Zn$_{2}$Be$_{3}$S$_{3}$Se$_{2}$ [R3m] / PET-OMat-S (machine-learned potential) / volume 18.0 A^3/atom
SnLa$_{2}$BaO$_{6}$ [R3] / r2SCAN / volume 16.9 A^3/atom
Sc$_{3}$SiC [Pm$\bar{3}$m] / r2SCAN / volume 17.3 A^3/atom
Ga$_{3}$Ir$_{2}$Ti$_{3}$ [P$\bar{6}$2m] / BEEF-vdW / volume 16.1 A^3/atom
Cu$_{2}$Ti$_{3}$ [I4/mmm], at 4 GPa / r²SCAN+SOC / volume 14.3 A^3/atom
NbPd4 [I4/m], -0.5% biaxial strain in the (001) plane / r²SCAN-L / volume 15.5 A^3/atom
magnesium sulphide [R3m] / HISS / volume 22.5 A^3/atom; vs experimental value: MgS (Fm-3m): volume 17.61 Å³/atom (diffraction)
MgNaRbO$_{2}$ [C2/c], at 20 GPa / r2SCAN / volume 12.8 A^3/atom